Calculated properties

| Formula | Space group | Case | Functional | Remark | Magnetic moment [μB/atom] | observed |
|---|---|---|---|---|---|---|
| Cs2InCrI6 | Fm-3m | (110) face, film thickness 8.3 Å | r2SCAN meta-GGA | not the ground state | 0.30 | - |
| Fe5Sn | P-3m1 | (10-10) face, film thickness 10.6 Å | HISS | - | 2.46 | - |
| Mn6FeCo5 | Immm | (001) face, film thickness 5.9 Å | r2SCAN meta-GGA | - | 2.82 | - |
| Mn2Ge | P-62m | (10-10) surface, 5.6 Å film | r2SCAN meta-GGA | - | 2.56 | - |
| FePt3Ga | C2/c | (001) surface, 6.6 Å film | GGA-PBEsol | - | 0.72 | - |
| CaMnFeGe2 | I-4m2 | - | r2SCAN+SOC | - | 0.81 | - |
| Cu2RhTi3 | P4/mmm | - | GGA-PBEsol | - | 0.15 | - |
| Na3CrO4 | I-42m | (100) face, film thickness 5.0 Å | HSE06 hybrid DFT | - | 0.12 | - |
| L10 CoPt | - | - | GGA-PBEsol | - | 1.10 | net moment = 1.2 μB/atom |
| Co4NiIn5 | P4/mmm | - | DFT-LDA | - | 0.20 | - |
| TaRuO4 | I4_1md | (110) face, film thickness 4.8 Å | HSE06 hybrid DFT | - | 0.17 | - |
| VPt7 | I4/mmm | (100) face, film thickness 3.9 Å | GGA-PBEsol | - | 0.00 | - |
| CaMnF6 | C2/m | - | r2SCAN+rVV10 | - | 0.38 | - |
| ScNi5 | Cmmm | - | TASK | - | 0.28 | - |
| ScMnGe | P4/nmm | (001) surface, 20.2 Å film | optB86b-vdW | - | 0.70 | - |
| Co2PtNi4 | Imm2 | (010) face, film thickness 8.7 Å | AM05 | - | 0.95 | - |
| FeCoNi6 | Fm-3m | - | r2SCAN meta-GGA | - | 1.18 | - |
| Co4Ni | I4/m | (110) face, film thickness 11.6 Å | MS0 | - | 1.62 | - |
| EuCd2Sb2 | P-3m1 | (0001) face, film thickness 14.9 Å | PBEsol+SOC | - | 1.39 | - |
| Ba2FeBiO6 | Fm-3m | (110) face, film thickness 8.7 Å | r2SCAN meta-GGA | not the ground state | 0.37 | - |
| Cr2Al3 | P4_132 | (001) face, film thickness 11.3 Å | GGA-PBEsol | doubtful: the cells may be in different spin or electronic states, so their differences needn't come from the stated change | 0.04 | - |
| UO2Cl | - | sheet | HSE06 hybrid DFT | - | 0.25 | - |
| Mn3Fe2Co2 | R3m | (11-20) surface, 4.8 Å film | HSE06 hybrid DFT | - | 3.05 | - |
| HoSI | Pmmn | - | optPBE-vdW | - | 1.33 | - |
| Cr5Mn | - | (100) film, about 13 Å thick ({100} on the underlying cubic axes) | DFT-LDA | doubtful: the run may have ended in a false, metastable or unconverged electronic or spin state | 0.00 | - |
| Ru5Ir6Co | Immm | - | optPBE-vdW | - | 0.08 | - |
| V6Co5Ir | Immm | - | HSE06 hybrid DFT | - | 1.00 | - |
| FePt8 | - | (100)-oriented film, ~8 Å slab cut parallel to the {110} planes of the cubic parent structure | HSE06 hybrid DFT | - | 0.79 | - |
| CsVSSe2 | P-1 | (100) surface, 10.9 Å film | HSE06 hybrid DFT | - | 0.10 | - |
| inverse Heusler Fe2CoSi | F-43m | - | r2SCAN meta-GGA | - | 1.31 | saturation moment per atom = 1.248 μB (inverse Heusler Xa (Hg2CuTi type)) |
| RhCo3 | Pm-3m | - | r2SCAN meta-GGA | - | 1.73 | - |
| Ta2WMn | Fm-3m | (110) face, film thickness 8.8 Å | DFT-LDA | - | 0.18 | - |